Calculated properties

When orthorhombic TaVO₅ (tantalum vanadium oxide) in Cmmm (at a pressure of 3 GPa) is calculated with r²SCAN, the atomic volume is 17 Å³/atom. In the lab, TaVO5 (Pnma) at ambient pressure shows a volume of 16.19 Å³/atom (diffraction).

We ran GGA-PBE on rhombohedral Zr₈O₁₃ (zirconium oxide) in R-3 and found that its atomic volume is 15 Å³/atom.

We ran r2SCAN+D3(BJ) on orthorhombic InB₅N₃P₃ in Amm2 and found that its atomic volume is 15 Å³/atom.

When wurtzite aluminum nitride in P6₃mc ([11-20] axis strained uniaxially by +1.5%) is calculated with GGA-PBEsol, the atomic volume is 11 Å³/atom. As measured, unstrained AlN (P63mc) has a volume of 10.43 Å³/atom (diffraction).

When monoclinic In₂AlP₂As in Cm ([010] axis strained uniaxially by -2%) is calculated with PET-MAD-S 1.6+D3(BJ) (machine-learned potential), the atomic volume is 24 Å³/atom.

We ran WC on hexagonal MgZnGeSb₂ in P-6m2 (at a pressure of 0.5 GPa) and found that its atomic volume is 26 Å³/atom.

We ran MACE-MPA-0+D3(BJ) (machine-learned potential) on CuPt-ordered In₀.₅Ga₀.₅Sb in R3m and found that its atomic volume is 32 Å³/atom.

When α-sodium aluminate in R-3m is calculated with GGA-PBE, the atomic volume is 10 Å³/atom.

When tetragonal Sr₂ZrSnO₆ (strontium zirconium tin oxide) in I4/m ((100) in-plane biaxial strain of -1.6%) is calculated with rigid-ion Morse (force field), the atomic volume is 13 Å³/atom.

When rhombohedral ordered In₀.₈Ga₀.₂N in R-3m is calculated with GGA-PBE, the atomic volume is 12 Å³/atom.

We ran PBE+D4 on rhombohedral alumina in R3m ([0001] axis strained uniaxially by +1.2%) and found that its atomic volume is 9 Å³/atom. In the lab, unstrained Al2O3 (R-3c) shows a volume of 8.50 Å³/atom (diffraction).

We ran PET-OMAD-S (machine-learned potential) on orthorhombic HfZrGa intermetallic in Ima2 and found that its atomic volume is 19 Å³/atom.

We ran LDA on Ca4SbBiO in I4mm and found that its atomic volume is 24 Å³/atom.

We ran GGA-PBEsol on trigonal ordered W₀.₅Mo₀.₅Al₅ in P312 ([11-20] axis strained uniaxially by +1%) and found that its atomic volume is 15 Å³/atom.

When hexagonal Ir₁₁Ni intermetallic in P-6m2 (at a pressure of 4 GPa) is calculated with PET-OMAD-S (machine-learned potential), the atomic volume is 14 Å³/atom.

When pyrochlore bismuth ruthenate ((001) in-plane biaxial strain of +0.5%) is calculated with LDA, the atomic volume is 12 Å³/atom.